Simulation summary

According to r2SCAN+rVV10, LiSmTe<sub>2</sub> (R-3m, no. 166) has a volume of 29 Å³ per atom.

At the r²SCAN level, ordered ScSe<sub>0.75</sub>S<sub>0.25</sub> (Pm-3m, no. 221) shows a volume of 20 Å³ per atom.

At the HSEsol level, ordered Mg<sub>0.5</sub>Cd<sub>0.5</sub>Te (P-4m2, no. 115) shows a volume of 34 Å³ per atom.

According to rev-vdW-DF2, B1 PbSe (spin polarisation off) has a volume of 29 Å³ per atom. As measured, PbSe (Fm-3m) has a volume of 28.67 Å³/atom (298 K, diffraction).

At the r²SCAN level, AsPd<sub>5</sub>Sn (P4/mmm, no. 123) shows a volume of 16 Å³ per atom.

According to r²SCAN, MgFe2O4 (P4122) has a volume of 10 Å³ per atom. Measurements on it find a volume of 9.98 Å³/atom (diffraction).

At the r²SCAN level, Be5Te3Se2 (C2) shows a volume of 20 Å³ per atom.

According to r²SCAN, ordered Sr<sub>0.5</sub>Ca<sub>0.5</sub>Zn (Pmc2<sub>1</sub>, no. 26) has a volume of 29 Å³ per atom.

At the r²SCAN level, B<sub>2</sub>NiTa<sub>2</sub> (Immm, no. 71) shows a volume of 11 Å³ per atom.

At the r²SCAN level, MoO<sub>6</sub>RbSb (Imma, no. 74) shows a volume of 15 Å³ per atom.

At the r²SCAN level, Y3BiS6 (P21/m) shows a volume of 24 Å³ per atom.

According to r²SCAN, Mn<sub>7</sub>O<sub>24</sub>P<sub>6</sub> (P-1, no. 2) has a volume of 12 Å³ per atom.

At the r²SCAN level, Ca<sub>3</sub>Hf<sub>4</sub>O<sub>12</sub>Sr (Pm, no. 6) shows a volume of 13 Å³ per atom.

At the r2SCAN+U level, spinel CoMn<sub>2</sub>O<sub>4</sub> shows a volume of 11 Å³ per atom.

According to r²SCAN, Ba2In2Se5 (Pbca) has a volume of 32 Å³ per atom. Experimentally, it has a volume of 30.57 Å³/atom (diffraction).

At the r²SCAN level, Fe<sub>5</sub>Ga<sub>3</sub>Ge<sub>2</sub> (Cmcm, no. 63) shows a volume of 14 Å³ per atom.

At the r²SCAN level, Ca<sub>2</sub>CdO<sub>4</sub>Sr (Cmmm, no. 65) shows a volume of 14 Å³ per atom.

At the r2SCAN+rVV10 level, Sc5Pd4Si6 (Immm) shows a volume of 16 Å³ per atom. Experimentally, it has a volume of 16.50 Å³/atom (293 K, diffraction).

According to r2SCAN+U, CrGeO<sub>5</sub>Tb (Pbam, no. 55) has a volume of 11 Å³ per atom.

According to r²SCAN, Sb3O4F (Pc) (no spin) has a volume of 17 Å³ per atom.

At the r²SCAN level, Y2Fe5Ni3B2 (P6mm) shows a volume of 13 Å³ per atom.

At the HSE level, F<sub>7</sub>MnRb<sub>3</sub> (P4/mbm, no. 127) shows a volume of 18 Å³ per atom. In the lab, F7MnRb3 (P4/mbm) shows a volume of 17.35 Å³/atom (diffraction).

At the r²SCAN level, Se<sub>5</sub>Ti (Cmcm, no. 63) shows a volume of 26 Å³ per atom.

At the r²SCAN level, Al<sub>2</sub>GeN<sub>4</sub>Zn (Pmn2<sub>1</sub>, no. 31) shows a volume of 11 Å³ per atom.